compound; symmetry; case; functional; remark; result; experimental value
pyrochlore yttrium digermanate; Fd-3m; -; HSE06; -; calculated electronic band gap 5.19 eV; -
BiCu2SbSe4; Pmn21; -; r2SCAN+D4; -; mean atomic volume 24.1 A^3/atom; -
digallium trisulfide (Ga2S3); C2221; (111) slab; r2SCAN; -; surface formation energy 0.41 J/m2; -
KYGeS3; Pnma; -; r2SCAN+rVV10; -; net spin moment 0.00 μ_B/atom; -
CuBe2P2N5; C2221; (150) surface; r2SCAN; -; surface formation energy 1.56 J/m2; -
LiFeSb2O7; C2221; -; r2SCAN+U; -; "theoretical density 6.08 g/cm^3; signed distance to the hull of all other phases (positive above) 42 meV per atom"; -
Ir2Zn2B; Immm; -; r2SCAN; -; mean atomic volume 13.4 A^3/atom; Ir2Zn2B (Cmcm): volume = 12.73 Å³/atom (diffraction)
AgReO4; I41/a; (213) surface; r2SCAN+rVV10; -; surface formation energy 0.45 J/m2; -
PdTi4Te8; P-3m1; -; r2SCAN; -; mean atomic volume 26.8 A^3/atom; -
Ca3Ni2O6; R-3c; -; r2SCAN+U+rVV10; the magnetic order is undecided; "highest magnetic moment on any atom 1.68 μ_B; net magnetization 0.19 T; magnetic energy difference ΔE = E_other − E_FM (lowest-energy other order) -1 meV per magnetic atom"; -
PbSc2Se4; Pnma; (100) slab; r2SCAN+rVV10; -; IP 5.31 eV; -
MnRh2ZnSb; P4/nmm; (001) slab; RPBE; relaxed again to a volume 9% larger than its try's; "ΔE_O (RPBE) 0.91 eV; CO adsorption energy (RPBE) -0.72 eV; RPBE adsorption energy of O relative to that of CO 1.63 eV"; -
Ba2Cu3Si; P6/mmm; -; r2SCAN; -; E_form -0.11 eV atom⁻¹; -
PdRuO4; Cmmm; -; r2SCAN; -; net spin moment 0.00 μ_B/atom; -
Ni2Pd4AgAu3; Pmma; -; r2SCAN+rVV10; the magnetic order is undecided; "highest magnetic moment on any atom 0.90 μ_B; net magnetization 0.00 T; abs(P(E_F)) 0.00 %; magnetic energy difference ΔE = E_other − E_FM (lowest-energy other order) -2 meV per magnetic atom"; -
Sc7Ti22TaW3N33; P1; neutral Vac_N; r2SCAN; -; net moment change per monovacancy (ΔM_vac) 0.00 μ_B; -